{"compound": "Ag2ZrI6 (silver zirconium iodide)", "space_group": "R-3", "method": "r2SCAN+rVV10", "mass per unit volume [g/cm³]": 5.64, "cohesive energy [eV atom⁻¹]": 3.04}
{"compound": "Tl2Ti2O7", "space_group": "Fd-3m", "method": "r²SCAN", "mass per unit volume [g/cm³]": 7.87, "signed distance to the hull of all other phases (positive above) [meV/atom]": 85, "cohesive energy [eV atom⁻¹]": 5.13, "N(EF) [per eV per atom]": 0.03}
{"compound": "Bi2ZnTiO6", "space_group": "I4mm", "method": "rev-vdW-DF2", "formation energy per atom [eV atom⁻¹]": -1.92}
{"compound": "Cu4ZrS4 (copper zirconium sulfide)", "space_group": "P-43m", "method": "r2SCAN+rVV10", "magnetic moment [μB per atom]": 0.00}
{"compound": "TiAl3-type HfGa3", "method": "r²SCAN", "calculated band-gap energy [eV]": 0.00}
{"compound": "Na4CO4", "space_group": "C2/c", "system": "F(O) defect", "method": "the study of a defect in HSE06 (on r2SCAN's structures)", "donor ionization energy (HSE06) [eV]": 0.37, "HSE06 depth of the defect's deepest level from the nearer band edge [eV]": 0.37}
{"compound": "3C-GaP (20 µm thick, doping 5e15 cm⁻³)", "method": "GGA-PBEsol", "mixing energy relative to the binary end members [meV/atom]": 0.0}
{"compound": "defect chalcopyrite mercury indium selenide", "method": "HSE06+D3", "calculated band-gap energy [eV]": 1.47, "lab value": "band gap = 1.58 eV (experimental column of Table 2)"}
{"compound": "GaSb, doped with 10^18.1 cm⁻³ Ge, grown at 520 °C with anion share 0.5", "method": "Our DFT code (r2SCAN)", "remark": "in holes, at the solubility limit", "doping limit in cm⁻³ (log10)": 20.27}
{"compound": "LuAlCO", "space_group": "R-3m", "method": "r²SCAN", "magnetic moment [μB per atom]": 0.00}
{"compound": "scheelite SrWO4", "space_group": "I41/a", "method": "HSE06", "calculated minimum direct band gap [eV]": 6.05}
{"compound": "Zr5Sn13O36 (zirconium tin oxide)", "space_group": "P-1", "method": "r²SCAN", "magnetic moment [μB per atom]": 0.00}
{"compound": "SnS grown at 400 °C (anion share 0.9) with Na at a doping level of 10^20.15 cm⁻³", "method": "VASP (PBEsol with hybrid band edges)", "log10 of the hole concentration in cm⁻³": 20.15, "acceptor ionization energy [eV]": 0.00140, "log10 of the solid solubility limit in atoms/cm³": 19.97, "solute supersaturation Δμ [eV]": 0.0659}
{"compound": "Na3InCl6", "space_group": "P-31c", "method": "HSE06", "calculated band-gap energy [eV]": 5.38}
{"compound": "TlMg2H2F7", "space_group": "Amm2", "method": "r2SCAN+rVV10", "V/N [Å^3/atom]": 12.4}
{"compound": "TiRe (B2) at Re richness 0.1", "method": "GGA-PBE", "avg. surface stress [N/m]": 0.0313}
{"compound": "chalcopyrite silver gallium sulfide", "method": "HSE06+D3", "calculated band-gap energy [eV]": 2.36, "lab value": "band gap = 2.75 eV (298 K)"}
{"compound": "BaPdH (barium palladium hydride)", "space_group": "Cmcm", "method": "r²SCAN", "V/N [Å^3/atom]": 20.4}
{"compound": "BP, doped with 10^18 cm⁻³ Be and 10^16 cm⁻³ O, grown at 1100 °C with anion share 1", "method": "VASP (PBEsol)", "log10 of the hole concentration in cm⁻³": 17.83, "acceptor ionization energy [eV]": 0.0710}
{"compound": "CaNi2Zn3 intermetallic", "space_group": "P6/mmm", "system": "(10-10) face", "method": "PET-MAD (on structures that it relaxed, not DFT)", "energy barrier for dissociating gaseous NH3 on the surface from a machine learning force field (MLFF), with structures optimised by the same model [eV]": 0.20, "dissociation barrier of adsorbed NH3 (MLIP, on MLIP-relaxed structures) [eV]": 0.95}
{"compound": "NiZnSb", "space_group": "F-43m", "system": "(110) surface", "method": "learned potential, on a structure that it relaxed and DFT didn't", "E_ads(C) (MLIP relaxation and energy) [eV]": 3.26, "ΔE_ads of CH3 (ML potential for both geometry optimisation and energy) [eV]": 0.74, "adsorption energy difference E_ads(C) − E_ads(CH3) from MLIP relaxations [eV]": 2.53}
{"compound": "TlBaOBr", "space_group": "P21/m", "method": "rev-vdW-DF2", "formation energy per atom [eV atom⁻¹]": -1.79}
{"compound": "ATO-type SiO2 at 355 K and 0.8 bar", "system": "20% Xe in Kr", "method": "VASP (rev-vdW-DF2)", "adsorbent selectivity": 15.1}
{"compound": "1000 °C-grown ZnTe + 10% CdTe alloy (anion share 0.2, Na dopant at 10^19.3 atoms/cm³)", "method": "VASP (PBEsol with hybrid band edges)", "log10 of the hole concentration in cm⁻³": 16.45, "common logarithm of the compensating charge per cubic centimetre": 18.78, "log10 of the solid solubility limit in atoms/cm³": 19.22, "solute supersaturation Δμ [eV]": 0.0150}